Simulation summary

Formula  Space group  System  Functional  Remark  top zone-centre optical mode [cm⁻¹]  experimental value
rhombohedral CoNi₃  R-3m  -  MACE-MPA-0 (machine-learned potential)  without LO-TO splitting  272  -
V2Pd  P4/nmm  at 4 GPa  DFT-r2SCAN  without LO-TO splitting  342  -
rhombohedral SrAl₂B₂O₇  R32  -  DFT-PBEsol  without LO-TO splitting  1271  -
MgLaCuP2  P3m1  -0.8% biaxial strain in the (11-20) plane  DFT-PBEsol  without LO-TO splitting  383  -
Sn5Ge4Si  Imm2  +0.75% shear strain between [001] and [100]  DFT-PBEsol  without LO-TO splitting  328  -
LaAgOSe  P4/nmm  +2% uniaxial strain along [001], other dimensions held  r2SCAN+D3(BJ)-ATM  without LO-TO splitting  438  -
trigonal Sn₃S₅Se  P3m1  at the lattice parameters of V₃S₅Se  r2SCAN+D3(BJ)  without LO-TO splitting  400  -
orthorhombic Ba₂Au₄ZnGaIn₂  C222  +1% (001) biaxial strain  MACE-MPA-0 (machine-learned potential)  without LO-TO splitting  133  -
rhombohedral Ti₂CuAl₃  R-3m  -  DFT-r2SCAN  without LO-TO splitting  532  -
Cd3ZnSeTe3  R3m  -2.25% biaxial strain in the (10-10) plane, other dimensions held  DFT-r2SCAN  without LO-TO splitting  224  -
LaAuSe2  Pnnm  -4.5% biaxial strain in the (010) plane, other dimensions held  DFT-r2SCAN  without LO-TO splitting  231  -
full-Heusler HfCo₂Ga  -  -  SOGGA  without LO-TO splitting  224  -
monoclinic Cu₂HgSnS₂Se₂  C2  -  DFT-PBEsol  without LO-TO splitting  318  -
rhombohedral CsC₂N₂Br  R-3m  -  DFT-PBEsol  without LO-TO splitting  2136  -
brookite TiO₂  Pbca  +1.6% axial strain in the [001] direction  r2SCAN+D3(BJ)-ATM  without LO-TO splitting  855  unstrained TiO2 (rutile, P42/mnm): highest zone-centre phonon 826 cm⁻¹ (Raman)
Cu2GeSe3  Cc  -  MACE-MPA-0 (machine-learned potential)  without LO-TO splitting  239  -
hexagonal HfCuNiAl  P6₃mc  -  DFT-PBEsol  without LO-TO splitting  347  -
rhombohedral Ni₃C  -  -  DFT-HSE06  without LO-TO splitting  699  -
tetragonal BeHgS₂  I-42d  -  PET-MAD-S 1.6+D3(BJ) (machine-learned potential)  without LO-TO splitting  555  -
rhombohedral Hf₂V₃Co  R-3m  +2% axial strain in the [11-20] direction  DFT-HSE06  without LO-TO splitting  333  -
trigonal RhPt₂Al₂  P-3m1  -  SevenNet-l3i5 (machine-learned potential)  without LO-TO splitting  325  -
cubic CaYPdAg  F-43m  -  MACE-MPA-0 (machine-learned potential)  without LO-TO splitting  166  -
trigonal LaY₂NC₂  P-3m1  +2% (0001) biaxial strain  DFT-r2SCAN  without LO-TO splitting  456  -
cubic MnGa  Pm-3m  -  DFT-HSE06  without LO-TO splitting  175  -
tetragonal BeZnSnSiAs₄  I-4  -  DFT-PBEsol  without LO-TO splitting  489  -
zinc-blende CdSe  F-43m  -3% uniaxial strain along [110]  DFT-PBEsol  without LO-TO splitting  173  unstrained CdSe (zincblende, F-43m): zone-centre TO phonon 169 cm⁻¹ (300 K)
triclinic Ca₂Ta₂O₇  P-1  at the lattice parameters of Ca₂V₂O₇  DFT-PBEsol  without LO-TO splitting  926  -
W3Fe5  P4/mmm  at 4.5 GPa  DFT-PBEsol  without LO-TO splitting  282  -
Hf₂AlC MAX phase  -  -  DFT-PBEsol  without LO-TO splitting  613  -
tetragonal RuPt  P4/mmm  -  DFT-r2SCAN  without LO-TO splitting  205  -
trigonal MgYPt₂Al₂  P-3m1  -  DFT-PBEsol  without LO-TO splitting  343  -
rhombohedral Nb₂W₅  R-3m  +1% (0001) biaxial strain  HSE12s  doubtful: differences from other cells or methods may come from unequal k-meshes, smearings or other settings; without LO-TO splitting  254  -